Computed values

Task: estimate the DFT (r2SCAN) result for Ti<sub>2</sub>VCN<sub>2</sub> [Imm2, no. 44].
Answer: N(E) within ~0.2 eV of E<sub>F</sub> 0.440 states/eV per atom

Q: What does DFT (r2SCAN) give for Tl2SnCl6 [Fm-3m]?
A: The V/N is 28 Å^3/atom.
Measurements on it find a volume of 27.53 Å³/atom (diffraction).

Task: estimate the PBE+D3(BJ) result for SnSeTe [P3m1] (at 2 GPa).
Answer: DOS at E<sub>F</sub> 0.493 states/eV per atom and mean magnitude of the group velocity on the Fermi surface 7.685 10⁵ m/s

Task: estimate the hybrid DFT (HSE06) result for a 2D sheet of cadmium chloride (biaxial in-plane strain ε = +2%).
Answer: theoretical direct gap E<sub>g</sub>,dir 5.467 eV

Q: What does DFT (LDA) give for beta-zinc pyrophosphate [C2/m, no. 12]?
A: The theoretical direct gap E<sub>g</sub>,dir is 4.484 eV.

Task: estimate the MACE-MPA-0 (machine-learned potential) result for a 2D sheet of indium monotelluride.
Answer: in-plane ⟨Y<sub>2D</sub>⟩ 38.71 N/m

Task: estimate the DFT-PBE result for HfSiC<sub>2</sub> [P3m1, no. 156] (P3m1 site ordering, fraction of unlike pairs = 25%).
Answer: a 3.319 Å, c lattice constant 11.12 Å, ρ 7.219 g/cm^3 and average nearest-neighbor distance ⟨d<sub>NN</sub>⟩ 1.992 Å

Task: estimate the AM05 result for wurtzite cadmium telluride.
Answer: V/N 35 Å^3/atom
Measurements on CdTe (F-43m) find a volume of 34.01 Å³/atom (diffraction).

Q: What does DFT (LDA) give for Sb4SeTe5 [P1] (-1% biaxial strain in the (010) plane)?
A: The E<sub>strain</sub> is 1.258 meV/atom and the direction-averaged in-plane stress σ<sub>ip</sub> (positive for tension) is -0.673 GPa.

Q: What does LAK give for Li<sub>4</sub>PbSe<sub>2</sub>I<sub>2</sub> [P4/mmm, no. 123] (remark: doubtful: it includes the strain energy of another functional's geometry)?
A: The formation enthalpy is -1.2 eV atom⁻¹.

Q: What does DFT (LDA) give for Ni2Al [P-3m1]?
A: The N(E) within ~0.2 eV of E<sub>F</sub> is 0.531 states/eV per atom.

Q: What does DFT-PBEsol give for Sr2ZrTiO6 [P4/mmm] (remark: doubtful: it includes the strain energy of another functional's geometry)?
A: The formation enthalpy is -3.3 eV atom⁻¹.